Calculated properties

r2SCAN+U run on Cu2NiO4 [Fdd2] finished: theoretical least direct gap = 0.65 eV
r2SCAN+rVV10 run on In₂Tl₃Br₆ [C2/m, No. 12] finished: nearest neighbours (In–Br) = 2.84 Å, nearest neighbours (Tl–Br) = 3.12 Å
r²SCAN run on GeIrS [P2₁/c, No. 14] finished: electrons per atom (filled shells, Ge 4s) = 1.5, band centre from the valence band top (filled shells, Ge 4s) = -8.58 eV, electrons per atom (filled shells, Ge 4p) = 2.5, band centre from the valence band top (filled shells, Ge 4p) = -3.73 eV, electrons per atom (filled shells, Ir 5d) = 7.9, band centre from the valence band top (filled shells, Ir 5d) = -2.99 eV
r²SCAN run on Pt₄TaZr [C2/m, No. 12] finished: reflectance (450 nm) = 49 %, reflectance (550 nm) = 45 %, reflectance (633 nm) = 43 %, reflectance (650 nm) = 43 %
r²SCAN run on Li3SrMnN3 [R-3] finished: field gradient Vzz (N) = -1.06 ×10²¹ V/m², field gradient's asymmetry (N) = 0.47, quadrupole coupling size (N) = 0.524 MHz, highest NQR line (N) = 0.455 MHz
r2SCAN+rVV10 run on C7H4FeN3O2S2 [P-1] finished: volume = 12.4 Å³/atom [lab value: volume 12.81 Å³/atom (273 K, diffraction)]
r²SCAN run on RhLuSr₂O₆ [P2₁/c, No. 14] finished: electrons per atom (filled shells, O 2p) = 5.0, band centre from the Fermi level (filled shells, O 2p) = -2.90 eV
r²SCAN run on Ni₃Mg₂Si Laves phase finished: interband ε2 (3 eV) = 9.5, interband ε2 (5 eV) = 7.6
r2SCAN+rVV10 run on BaNi2 [P21/m] finished: field gradient Vzz (Ba) = -6.82 ×10²¹ V/m², field gradient's asymmetry (Ba) = 0.80, quadrupole coupling size (Ba) = 38.9 MHz, highest NQR line (Ba) = 21.4 MHz
r²SCAN run on Ag₃Pd₂Sr₄ [C2/m, No. 12] finished: colour CIELAB (L*) = 80, colour CIELAB (a*) = 1, colour CIELAB (b*) = 16, colour CIELAB (C*) = 16
r²SCAN run on ScRhSb [Pnma] finished: field gradient Vzz (Sc) = -0.62 ×10²¹ V/m², field gradient's asymmetry (Sc) = 0.79, quadrupole coupling size (Sc) = 3.29 MHz, highest NQR line (Sc) = 0.657 MHz, field gradient Vzz (Rh) = 3.84 ×10²¹ V/m², field gradient's asymmetry (Rh) = 0.14
r2SCAN+U run on IrNiZn₂O₆ [P2₁/c, No. 14] finished: field gradient Vzz (Zn) = -5.59 ×10²¹ V/m², field gradient's asymmetry (Zn) = 0.18, quadrupole coupling size (Zn) = 16.5 MHz, highest NQR line (Zn) = 4.91 MHz, field gradient Vzz (Ni) = -4.34 ×10²¹ V/m², field gradient's asymmetry (Ni) = 0.12